DFT results

| Formula | Symmetry | System | Method | Result | experiment |
|---|---|---|---|---|---|
| ClCs2F5NaSb | I4mm | - | DFT (r2SCAN) | calculated energy band gap 4.24 eV | - |
| C2H8ClN5O | P-1 | under uniaxial strain of -4.5% in the [001] direction | r2SCAN+D3(BJ) | mean atomic volume 9.4 A^3/atom | unstrained C2H8ClN5O (P-1): volume = 9.67 Å³/atom (120 K, diffraction) |
| Pd6Se | R-3m | - | mBEEF | density of states within about 0.2 eV of the Fermi energy 0.731 states/eV per atom | - |
| O2PbS2SrZn2 | P3m1 | under uniaxial strain of +1.2% in the [11-20] direction | hybrid DFT (HSE06) | calculated lowest direct band-gap energy E_dir 3.365 eV; median ħω of optical transitions 7.009 eV | - |